First-principles data

## CuBiSCl2 (Cmcm), -1% [100] uniaxial strain
PET-OMat-S+D3(BJ) (machine-learned potential) results
volume: 21.1 Å³/atom
expt.: unstrained CuBiSCl2 (Cmcm): volume 21.81 Å³/atom (diffraction)

## hcp lutetium, +3% (0001) biaxial strain
optB88-vdW results
volume: 29.2 Å³/atom
expt.: unstrained Lu (P63/mmc): volume 29.50 Å³/atom (diffraction)

## titania (anatase)
PBE results
volume: 11.7 Å³/atom
expt.: volume 11.36 Å³/atom (diffraction)

## NaTaN2 (R-3m)
r²SCAN results
volume: 14.0 Å³/atom

## PtMoTe4 (P2/m), at 1 GPa
rev-vdW-DF2 results
volume: 25.3 Å³/atom

## ordered Sn0.25Ge0.75S (C2/m)
PET-OMat-S (machine-learned potential) results
volume: 21.6 Å³/atom

## CuC5N3H4S (P21), +0.5% (001) biaxial strain
PBE+D3(BJ) results
volume: 11.4 Å³/atom
expt.: unstrained CuC5N3H4S (P21): volume 12.08 Å³/atom (293 K, diffraction)

## TaWMoP3 (P3m1), +1.5% uniaxial strain along [0001]
PET-MAD-S 1.6 (machine-learned potential) results
volume: 14.9 Å³/atom

## BiSc3O6 (R3)
PBE results
volume: 12.9 Å³/atom

## ε-tantalum mononitride (P-62m)
r²SCAN results
volume: 11.4 Å³/atom
expt.: volume 11.34 Å³/atom (diffraction)

## MgZn4S3Se2 (R3m), -1.2% [1-100] uniaxial strain
PBE results
volume: 22.0 Å³/atom

## In4AlP2As3 (C2)
PBEsol results
volume: 25.9 Å³/atom

## Sr2InNbO6 (Fm-3m)
PET-OMAD-S (machine-learned potential) results
volume: 13.6 Å³/atom
expt.: Sr2InNbO6 (P21/c): volume 13.36 Å³/atom (diffraction)

## Pb2SrCaTi4O12 (I4/mmm)
SevenNet-0 (machine-learned potential) results
volume: 12.3 Å³/atom

## ZnCdO2 (P4/mmm)
rVV10 results
volume: 12.2 Å³/atom

## ordered Hg0.5Zn0.5S (Cm), -1.5% (010) biaxial strain
PBEsol results
volume: 21.9 Å³/atom

## HfSn2GeO8 (Pmmm), -1.6% biaxial strain in the (100) plane
MACE-MPA-0 (machine-learned potential) results
volume: 11.7 Å³/atom

## ZrTiVN3 (P3m1), -2% (11-20) biaxial strain
MACE-MPA-0 (machine-learned potential) results
volume: 9.9 Å³/atom

## ordered Zr0.5Hf0.5O2 (R-3m)
PBEsol results
volume: 10.7 Å³/atom

## MoN (F-43m)
PBE+D3(BJ) results
volume: 12.3 Å³/atom
expt.: MoN (P63mc): volume 10.01 Å³/atom (diffraction)

## Nb2Ge3C5 (R3m)
PBEsol results
volume: 12.9 Å³/atom

## tantalum arsenide (TaAs) (P63mc)
r²SCAN results
volume: 20.8 Å³/atom

## Se (P3121), -0.8% biaxial strain in the (0001) plane
r²SCAN+D3(BJ) results
remark: doubtful: it relaxed to a cell whose proportions differ from the given one's by over 8%
volume: 26.6 Å³/atom
expt.: unstrained Se (P3221): volume 27.10 Å³/atom (diffraction)

## Pb4SSe2Te (Pmm2)
WC results
volume: 29.6 Å³/atom